compound & space group & case & theory & computed E$_{g}$^dir [eV] & measured \\
\hline
Zr2N2O & C2/m & +3% biaxial strain in the (100) plane & r2SCAN & 2.166 & - \\
indium(I) bromide & Cmcm & -3% (010) biaxial strain & HSEsol & 1.381 & unstrained InBr (Cmcm): smallest direct gap = 2.33 eV (2 K, polarised reflection) \\